DFT results

Ga2Al2PAs3 (space group Fmm2), (001)-plane biaxial strain: +0.75% by DFT (r2SCAN) -> lowest optical phonon at the zone centre (negative if imaginary) 98.30 cm⁻¹, mean electronic relative permittivity 9.415, long-wavelength refractive index (mean over directions) 3.068
orthorhombic GeTe, (001)-plane biaxial strain: +2% by r2SCAN+rVV10 -> lowest optical phonon at the zone centre (negative if imaginary) 14.02 cm⁻¹
Sr6Ca2N4Se (space group R3m), (0001)-plane biaxial strain: -0.8% by DFT (r2SCAN) -> lowest optical phonon at the zone centre (negative if imaginary) 57.39 cm⁻¹
GeSi9C2 (space group Pmm2), uniaxial strain ∥ [100]: +1.6% by DFT-PBEsol -> lowest optical phonon at the zone centre (negative if imaginary) 78.49 cm⁻¹
hexagonal GeO2, under +2.25% shear between [1-100] and [11-20] by DFT-PBEsol -> lowest optical phonon at the zone centre (negative if imaginary) 112.8 cm⁻¹, mean electronic relative permittivity 3.209, long-wavelength refractive index (mean over directions) 1.791 [observed: unstrained GeO2 (P42/mnm): electronic permittivity = 4.1 (in the basal plane); unstrained GeO2 (quartz, P3121): refractive index = 1.735]
HfAgCu (space group I4mm) by BEEF-vdW -> lowest optical phonon at the zone centre (negative if imaginary) 123.8 cm⁻¹
In3AlP4 (space group I-42m), on the lattice of In3AlAs4 by DFT-PBEsol -> lowest optical phonon at the zone centre (negative if imaginary) 78.15 cm⁻¹
MnSi2 (space group P6222) by DFT (r2SCAN) -> lowest optical phonon at the zone centre (negative if imaginary) 86.19 cm⁻¹
In2Ga2PAs3 (space group P3m1) by DFT (r2SCAN) -> lowest optical phonon at the zone centre (negative if imaginary) 39.96 cm⁻¹
TaNbAsN (space group Pc) by DFT-PBEsol -> lowest optical phonon at the zone centre (negative if imaginary) 117.1 cm⁻¹
Zr2Si2TeSe (space group P4mm) by DFT-PBEsol -> lowest optical phonon at the zone centre (negative if imaginary) 93.44 cm⁻¹
SrHfO3 (space group Cmcm), (001)-plane biaxial strain: -1% by DFT (r2SCAN) -> lowest optical phonon at the zone centre (negative if imaginary) -76.55 cm⁻¹, mean electronic relative permittivity 4.087, long-wavelength refractive index (mean over directions) 2.022
Hg2SSe (space group P3m1) by DFT-PBEsol -> lowest optical phonon at the zone centre (negative if imaginary) 21.63 cm⁻¹
Pt5Pd (space group Cmmm), under +1.5% shear between [001] and [100] by PET-MAD-S 1.6 (machine-learned potential) -> lowest optical phonon at the zone centre (negative if imaginary) 92.82 cm⁻¹
BaCaCu2Zn2 (space group P-3m1), on the lattice of BaCaAg2Zn2 by hybrid DFT (HSE06) -> lowest optical phonon at the zone centre (negative if imaginary) 45.43 cm⁻¹
Cs6OTe2 (space group P-3m1) by DFT (r2SCAN) (remark: doubtful: two programs disagree under PBEsol) -> lowest optical phonon at the zone centre (negative if imaginary) 19.01 cm⁻¹
Ca4PI5 (space group C2/m) by DFT (r2SCAN) -> lowest optical phonon at the zone centre (negative if imaginary) 40.91 cm⁻¹
TiAl3-type NbGa3, +1.6% [001] uniaxial strain, lateral dimensions fixed by DFT-PBEsol -> lowest optical phonon at the zone centre (negative if imaginary) 80.34 cm⁻¹, resistivity from phonons at 300 K (in the basal plane) 26.09 μΩ cm, resistivity from phonons at 300 K (along c) 25.14 μΩ cm, electron-phonon coupling constant λ 0.133, electrons' mean free path at 300 K 23.73 nm
LaPb2 (space group I41/amd) by GAM -> lowest optical phonon at the zone centre (negative if imaginary) -28.54 cm⁻¹
MoNi6Al (space group P4/mmm) by EAM (force field) -> lowest optical phonon at the zone centre (negative if imaginary) 133.3 cm⁻¹
Cu2In (space group Cmcm), (001)-plane biaxial strain: +1.5% by DFT-PBEsol -> lowest optical phonon at the zone centre (negative if imaginary) 73.61 cm⁻¹
MnNb2O6 (space group C2/m) by DFT (r2SCAN) (remark: doubtful) -> lowest optical phonon at the zone centre (negative if imaginary) -28.57 cm⁻¹
CuCdGaS3 (space group Cm), +3% biaxial strain in the (001) plane, other dimensions held by PET-OMAD-S (machine-learned potential) -> lowest optical phonon at the zone centre (negative if imaginary) 63.31 cm⁻¹
Ba2CaWO6 (space group C2/m), uniaxial strain ∥ [001]: +2% by DFT-PBEsol -> lowest optical phonon at the zone centre (negative if imaginary) 44.08 cm⁻¹, mean electronic relative permittivity 4.578, long-wavelength refractive index (mean over directions) 2.140
LaRh2Si2P (space group I4/mmm) by hybrid DFT (HSE06) -> lowest optical phonon at the zone centre (negative if imaginary) -73.68 cm⁻¹
SrGeP (space group P4/nmm) by hybrid DFT (HSE06) -> lowest optical phonon at the zone centre (negative if imaginary) 24.88 cm⁻¹
MgV2Rh3 (space group P4/mmm) by DFT-PBEsol -> lowest optical phonon at the zone centre (negative if imaginary) 88.69 cm⁻¹
CaCuO2 (space group P4/mmm), uniaxial strain ∥ [110]: -0.75% by hybrid DFT (HSE06) -> lowest optical phonon at the zone centre (negative if imaginary) 161.6 cm⁻¹
Pd4InGaAl4 (space group C2/m), -3% [001] uniaxial strain, lateral dimensions fixed by DFT (r2SCAN) -> lowest optical phonon at the zone centre (negative if imaginary) 61.22 cm⁻¹
Mn3Pt (space group P6_3/mmc) by DFT (r2SCAN) (remark: doubtful: a missing or small moment may come from starting with too little spin, or none) -> lowest optical phonon at the zone centre (negative if imaginary) 78.83 cm⁻¹
In3GaP3As (space group Pm), (001)-plane biaxial strain: -1.5% by PET-OMAD-S+D3(BJ) (machine-learned potential) -> lowest optical phonon at the zone centre (negative if imaginary) 48.28 cm⁻¹
Zr2MoPd (space group P4/mmm), in the Ti2MoPd lattice by DFT-PBEsol -> lowest optical phonon at the zone centre (negative if imaginary) 134.9 cm⁻¹